According to HSE06, HfMoWN3 (space group Imm2) (at 7.5 GPa) has a density of states N(E) averaged over approximately E_F ± 0.2 eV of 0.356 states/eV per atom.

At the rSCAN level, Ag2AlNi3 (space group C2/m) (remark: doubtful: it includes the strain energy of another functional's geometry) shows a ΔE_f of -0.01 eV/atom.

According to LDA, Br2I2Na2Zn (space group P1) has a calculated E_g of 3.08 eV.

According to optB88-vdW, MoTa5W4 (space group P4/mmm) (-3% [110] uniaxial strain) has a density of states N(E) averaged over approximately E_F ± 0.2 eV of 0.641 states/eV per atom.

According to PBEsol, Co2Ni (space group C2/m) has a volume of 10.4 Å³ per atom.

At the B3PW91 level, CCl3F3Pb (space group C2/m) shows a calculated min. direct gap of 4.234 eV.

At the HSE06 level, CdO6Sn4Zn (space group Pm) (under an applied pressure of 2.5 GPa) shows a calculated E_g of 0.71 eV.

According to r2SCAN, Mo5Pd (space group P4/mmm) (on the lattice of Ta5Pd) has a mean nearest-neighbour distance of 2.796 Å and an average nearest-neighbor distance at the 14-coordinate Mo site of 3.017 Å.

According to PBEsol, Al4CN2Se (space group I-42m) (remark: doubtful) has a directionally averaged hole effective mass (harmonic mean) of 0.660 mₑ.

At the r2SCAN+rVV10 level, CuGe4 (space group P3121) shows a density of states N(E) averaged over approximately E_F ± 0.4 eV of 0.388 states/eV per atom.

According to HSE06, GeMo3 (space group P63/mmc) has a density of states N(E) averaged over approximately E_F ± 0.2 eV of 0.416 states/eV per atom.

At the PBEsol level, X2-scandium oxyorthosilicate (space group C2/c) (biaxial ε_∥ = +1.5%, (001) plane) shows an energy difference ΔE with respect to the unstrained lattice of 3.795 meV atom⁻¹ and an average in-plane stress (σ_xx + σ_yy)/2 (tensile > 0) of 3.394 GPa.

At the PBEsol level, Ca3Mg2Au2P4 (space group P-3m1) shows a ΔE_f of -0.95 eV/atom.

At the HSE06 level, FrK2NbO4 (space group I-42m) (strained +4.5% in shear between [110] and [001]) shows a mean nearest-neighbour distance of 2.212 Å, a shortest center-to-vertex distance in the Nb coordination polyhedron of 1.843 Å and a longest Nb–neighbour distance in the first coordination sphere of 1.852 Å.

At the MS-B86bl level, Ta2MnS2Se4 (space group P3m1) (no spin) shows a density of states N(E) averaged over approximately E_F ± 0.4 eV of 0.710 states/eV per atom.

At the PBEsol level, K3NbSe2Te2 (space group Fmm2) shows an electron effective mass m* of 0.93 mₑ.

According to HSE06, TiSnPtS6 (space group P3m1) (-1.6% biaxial strain in the (0001) plane) has a calculated min. direct gap of 1.357 eV.

According to vdW-DF-cx, Ir7Sn (space group Fm-3m) has a calculated E_g of 0.00 eV.

At the r2SCAN0 level, AsB4NP2 (space group P3m1) (under an applied pressure of 5 GPa) shows a calculated min. direct gap of 1.437 eV.

At the r2SCAN level, tungsten dioxide (space group Fm-3m) shows a second-order elastic constant C44 of 86.07 GPa and a Poisson's ratio (Hill) of 0.459.

At the r2SCAN level, As2Nb3P2Ta (space group C2) (biaxial ε_∥ = +1.5%, (001) plane) shows a lattice parameter along the a axis of 4.870 Å, a lattice parameter b of 11.78 Å, a unit-cell parameter c of 4.768 Å, a calculated density of 8.153 g/cm3, a mean nearest-neighbour distance of 2.564 Å and a shortest center-to-vertex distance in the P coordination polyhedron of 2.547 Å.

At the rev-vdW-DF2 level, In2O11Si3Sn (space group P1) shows an electron effective mass m* of 0.47 mₑ.

According to TPSS, BaBr2O6 (space group C2/c) (remark: doubtful: it includes the strain energy of another functional's geometry) has a ΔE_f of -0.67 eV/atom. When BaBr2O6 (C2/c) is measured, the formation enthalpy is -752.7 kJ/mol (compiled standard thermochemical table).

At the TASK level, BiGa2FeO6 (space group R3) (remark: not the ground state) shows a maximum local spin moment of 4.219 μ_B.